| Formula | Symmetry | Case | Theory | Remark | Result | expt. |
|---|---|---|---|---|---|---|
| monoclinic Pt2TiSe4Te2 | Cm | using the ZrPt2Se4Te2 cell parameters | r2SCAN+D3(BJ) | doubtful: the gap is so narrow that the bands may be crossed or inverted | calculated lowest direct bandgap 0.358 eV | - |
| rhombohedral PbSrCl6 | R-3m | using the SrPtCl6 cell parameters | HSE06+D3 | doubtful: it relaxed to a cell whose proportions differ from the given one's by over 8% | calculated lowest direct bandgap 2.319 eV; hole effective mass (harmonic mean over directions) 0.553 m_0 | - |
| orthorhombic ordered Ca2Si0.5Ge0.5O4 | Cmmm | - | HSE06 | - | cell volume per atom 11.1 Å³ per atom | - |
| trigonal NiFeSe | P-3m1 | - | rev-vdW-DF2 | - | mean density of states in a window of roughly ±0.2 eV centred on EF 0.724 states/eV per atom; spin polarization P close to the Fermi level -9.52 %; largest atomic spin magnetic moment 2.427 μ_B | - |
| monoclinic MoFeY2CSi2 | Cm | - | PET-OMat-S (machine-learned potential) | - | bulk elastic modulus 125 GPa | - |
| Al4NP2Sb | P3m1 | on the lattice of Ga4NP2Sb | HSE06 | - | calculated band gap 0.00 eV | - |
| C2H2Cl4 | P21/c | - | evGW0@r2SCAN | - | calculated band gap 9.01 eV | - |
| triclinic Rh2FeS4 | P-1 | - | LDA | - | net spin moment 0.00 μB per atom | - |
| YHfPt2 | P4/mmm | - | MACE-MPA-0 (machine-learned potential) | - | lowest q = 0 optical phonon frequency ν_opt (minus sign if imaginary) 57.16 cm^-1 | - |
| orthorhombic In2Al2NPAs2 | Pmm2 | - | PBEsol | - | cell volume per atom 20.9 Å³ per atom | - |
| tetragonal HfRu2Ge2 | I4/mmm | - | PBEsol | - | cell volume per atom 16.2 Å³ per atom | - |
| cherepanovite (RhAs) | - | under uniaxial strain of +0.8% in the [001] direction | PET-OMAD-S (machine-learned potential) | - | cell volume per atom 15.4 Å³ per atom | unstrained RhAs (Pnma): volume = 15.09 Å³/atom (diffraction) |
| Ag2ZnBr4 | Aem2 | - | PBEsol | - | electron effective mass 0.25 m_0 | - |
| tetragonal Zr2Si | I4/mcm | under uniaxial strain of +0.75% in the [001] direction | PBEsol | - | cell volume per atom 18.9 Å³ per atom | unstrained Zr2Si (I4/mcm): volume = 19.39 Å³/atom (diffraction) |
| monoclinic SnTl2F2Cl4 | C2/m | +2% equibiaxial strain in (001) | LDA | - | calculated lowest direct bandgap 3.076 eV | - |
| HfFeAl5 | P4/mmm | -2.4% biaxial strain in the (110) plane | rVV10 | doubtful: the average over energy may be far from the value at the Fermi level itself, and can even change the other way | mean density of states in a window of roughly ±0.2 eV centred on EF 0.385 states/eV per atom | - |